Computed values

Crystal; Symmetry; Case; Method; Remark; Result; lab value
ordered Ta₀.₅Nb₀.₅W; F4̄3m; -; r²SCAN; -; "DOS near EF (about ±0.2 eV) 0.689 states/eV per atom; average Fermi velocity 6.855 10⁵ m/s"; -
K2AuF5; Cmcm; -; HSE06@PBE; -; calculated smallest direct gap 2.799 eV; -
LiAuTe; P63/mmc; -; PBEsol; -; volume 22.8 Å^3/atom; -
ordered In₀.₁₂₅Al₀.₈₇₅; P4/mmm; -; r²SCAN; -; DOS near EF (about ±0.2 eV) 0.362 states/eV per atom; -
SnPtS₄; -; free-standing 2D crystal, uniaxially strained by +3% along a shortest lattice vector; HSE06; -; conduction band minimum below the vacuum level 4.70 eV; -
SiO2; Ima2; -2% uniaxial strain along [100]; non-SCC DFTB (tight binding); -; volume 16.8 Å^3/atom; unstrained SiO2 (P3121): volume 12.58 Å³/atom (diffraction)
cubic barium zirconate; Pm3̄m; biaxially strained by +1.6% in the (110) plane; PBE; -; volume 15.4 Å^3/atom; unstrained BaZrO3 (Pm-3m): volume 14.73 Å³/atom (diffraction)
ZrSnSe₄; P2/m; in the TiSnSe₄ lattice; PBE+D3(BJ); -; "nearest-neighbor distance averaged over all atoms 2.671 Å; average of the 6 shortest interatomic distances from the Zr site 2.673 Å"; -
arsenic; -; free-standing 2D crystal, uniaxially strained in-plane by +1%, normal to a shortest lattice vector; LDA; doubtful: the gap is so narrow that the bands may be crossed or inverted; calculated smallest direct gap 0.106 eV; -
Li3SbTe4; I-42m; -; HSE06@PBE; -; calculated VBM–CBM gap 1.31 eV; -
ordered AgGa₀.₂₅Al₁.₇₅; R3m; -; PBEsol; -; DOS near EF (about ±0.4 eV) 0.303 states/eV per atom; -
Ba₂ZrNbO₆; P4/mmm; [001] axis strained uniaxially by -4.5%; PBE; -; average transverse strain 1.159 %; -
In10GaGe; C2; -; PET-OMAD-S (machine-learned potential); -; volume 24.4 Å^3/atom; -
vanadium ditelluride; -; free-standing 2D crystal; PBE; -; conduction band minimum below the vacuum level 4.76 eV; -
vanadium pentoxide; P2/m; at 5 GPa; r²SCAN+rVV10; doubtful: it includes the strain energy of another functional's geometry; enthalpy relative to the I4/mmm phase -208.0 meV per atom; -
L12 Fe₃Ni; Pm3̄m; [001] axis strained uniaxially by -1%; PBEsol; -; volume 10.5 Å^3/atom; -
HfTi2Mo3N6; P3m1; -; r²SCAN; -; enthalpy of formation -1.08 eV per atom; -
nickel oxide; R3̄m; strained +1.8% in shear between [11̄00] and [0001]; vdW-DF; -; magnetic moment per atom 0.00 μB/atom; -
LiBiV4O12; P-1; at 7.5 GPa; r²SCAN; -; "lattice constant a 4.918 Å; b-axis length 6.639 Å; c lattice constant 6.999 Å; density ρ 5.121 g cm⁻³; nearest-neighbor distance averaged over all atoms 1.766 Å; minimum first-shell distance around Li 2.104 Å"; -
Sc₂GeSiO₇; Cm; -; AM05; -; volume 12.0 Å^3/atom; -
BST50; P4mm; [100] axis strained uniaxially by -1.2%; PBE; -; "ΔE vs. the undeformed cell 1.199 meV per atom; σ (uniaxial, tension positive) -2.464 GPa"; -
ordered Mg₀.₅Zn₀.₅O; C2/m; -; PBE; -; "lattice constant a 10.07 Å; b-axis length 3.037 Å; c lattice constant 5.247 Å; density ρ 5.115 g cm⁻³; nearest-neighbor distance averaged over all atoms 2.133 Å; interaxial angle β in the conventional cell 100.0 degrees"; -
BaSr₂Ge₃O₉; P4/mmm; biaxially strained by +1.5% in the (110) plane; r²SCAN; -; relative change in the (110) interplanar spacing -0.658 %; -
Ni₂Cu₅; C2/m; biaxially strained by -3% in the (001) plane; PET-OMat-S (machine-learned potential); -; volume 11.1 Å^3/atom; -
Sr3V2O8; R-3m; -; PET-MAD-S 1.6 (machine-learned potential); -; volume 14.0 Å^3/atom; volume 14.10 Å³/atom (diffraction)
W₅Mo; Cmmm; -; EAM (force field); -; volume 15.8 Å^3/atom; -
RhCo₂Ni; Pmm2; -; PBE; -; enthalpy of formation 0.02 eV per atom; -
Ti5C2N3; C2/m; +1.5% biaxial strain in the (001) plane, other dimensions held; PBE; -; calculated VBM–CBM gap 0.00 eV; -
Au₂AgGa; P6̄m2; -; SevenNet-l3i5 (machine-learned potential); doubtful: it relaxed to a cell whose proportions differ from the given one's by over 8%; volume 18.0 Å^3/atom; -
elpasolite CLYC; -; -2.4% strain along the [001] axis, no transverse cell relaxation; PBE; -; "nearest-neighbor distance averaged over all atoms 2.825 Å; minimum first-shell distance around Cl 2.547 Å; longest Cl–X distance (X = first-shell neighbor) 2.666 Å"; -
Sc₃Co₂Si₃; Cmcm; at 10 GPa; TPSS; -; DOS near EF (about ±0.4 eV) 0.633 states/eV per atom; -
TaMo₂CN₂; P6̄m2; in the TaNb₂CN₂ lattice; LDA; -; DOS near EF (about ±0.2 eV) 0.326 states/eV per atom; -